DD-RSH-CAM with spin-orbit coupling predicts that ordered CuGa₀.₅Al₀.₅O₂ (P2/m, #10) has a calculated electronic band gap of 3.76 eV. As measured, CuGa0.5Al0.5O2 (alloy, R-3m) has a band gap of 2.84 eV (optical absorption). hybrid DFT (HSE06) predicts that K2La2ZrO6 (Cmcm) has a calculated electronic band gap of 5.17 eV. hybrid DFT (HSE06) gives TlInO₂(OH)₂ (Pm, #6) a calculated electronic band gap of 2.15 eV. DFT (r2SCAN) predicts that Cu₂Mg₃S₄ (R3̄m, #166) has a calculated electronic band gap of 2.15 eV. TASK predicts that orthorhombic MgGeN₂ (Pna2₁, #33) has a calculated electronic band gap of 4.20 eV. When MgGeN2 (Pna21) is measured, the band gap is 4.28 eV (film, optical transmittance). DFT (r2SCAN) predicts that Sr4PbTi3O12 (Cm) has a calculated electronic band gap of 2.45 eV. DFT (r2SCAN) predicts that ScZrTiOs₂Ir (P4mm, #99) has a calculated electronic band gap of 0.00 eV. hybrid DFT (HSE06) gives PbGe₇O₁₆ (Cmmm, #65) a calculated electronic band gap of 2.75 eV. DFT (r2SCAN) predicts that YHf₇TaAl₃ (P4mm, #99) has a calculated electronic band gap of 0.00 eV. TASK gives Zn₅Si₂O₈(O₂) (P4₂/ncm, #138) a calculated electronic band gap of 2.73 eV. hybrid DFT (HSE06) gives Cd₉O₂S₇ (P4̄m2, #115) a calculated electronic band gap of 1.30 eV. hybrid DFT (HSE06) gives ordered Hg₀.₈₇₅Cd₀.₁₂₅Ga₂O₄ (P4̄3m, #215) a calculated electronic band gap of 2.31 eV. r²SCAN+U predicts that CaCu₂O₄ (I4₁/a, #88) has a calculated electronic band gap of 1.02 eV. DFT (r2SCAN) gives SrCaMn2O6 (P21/m) a calculated electronic band gap of 1.19 eV. hybrid DFT (HSE06) gives hexagonal La₂O₃ a calculated electronic band gap of 5.29 eV. In the lab, it shows a band gap of 5.4 eV.